DFT results

formula & symmetry & case & functional & volume per atom [A^3/atom] & measured \\
\hline
MgHgCdS$_{3}$ & P3m1 & - & PET-MAD-S 1.6+D3(BJ) (machine-learned potential) & 24.3 & - \\
C$_{6}$H$_{4}$F$_{8}$N$_{2}$O$_{6}$ & P$\bar{1}$ & -0.5% uniaxial strain along [100] & r2SCAN+rVV10 & 10.1 & unstrained C6H4F8N2O6 (P-1): volume 11.69 Å³/atom (293 K, diffraction) \\
Sc3SbIn2F14 & Imm2 & at 10 GPa & PBEsol & 13.5 & - \\
C$_{12}$H$_{32}$N$_{2}$S$_{9}$ & C2 & - & HSE06+D3(BJ) & 11.5 & - \\
TaCo & Cmcm & - & OFR2 & 13.9 & - \\
Sr$_{2}$Bi$_{2}$O$_{2}$Se$_{3}$ & C2/m & - & HSE06 & 24.8 & Sr2Bi2O2Se3 (P21/c): volume 24.33 Å³/atom (295 K, diffraction) \\
B20 cobalt monogermanide & - & -2.4% biaxial strain in the (001) plane & r²SCAN & 11.7 & - \\
Ba2MgMoO6 & Fm-3m & - & r²SCAN & 13.3 & - \\
C$_{20}$H$_{19}$NO$_{4}$ & P$\bar{1}$ & -1.2% biaxial strain in the (010) plane & PET-OMAD-S+D3(BJ) (machine-learned potential) & 9.1 & unstrained C20H19NO4 (P-1): volume 9.79 Å³/atom (173 K, diffraction) \\
In3PAs2 & Imm2 & - & r²SCAN & 27.5 & - \\
Sc$_{3}$AgZn$_{2}$ & P$\bar{3}$m1 & - & r²SCAN & 19.1 & - \\
cubic Mn$_{3}$Ga & Fm$\bar{3}$m & - & LDA & 11.0 & - \\
Mo$_{2}$Al$_{2}$C & P6$_{3}$/mmc & - & BEEF-vdW & 14.7 & - \\
diyttrium carbide electride & - & +0.75% biaxial strain in the (10-10) plane & BEEF-vdW & 23.2 & unstrained Y2C (R-3m): volume 22.71 Å³/atom (diffraction) \\
Ru$_{2}$NiAl & Fm$\bar{3}$m & +0.5% biaxial strain in the (001) plane & r²SCAN & 12.8 & - \\
Mg$_{4}$La$_{2}$AuAg & Pm & - & r²SCAN & 24.9 & - \\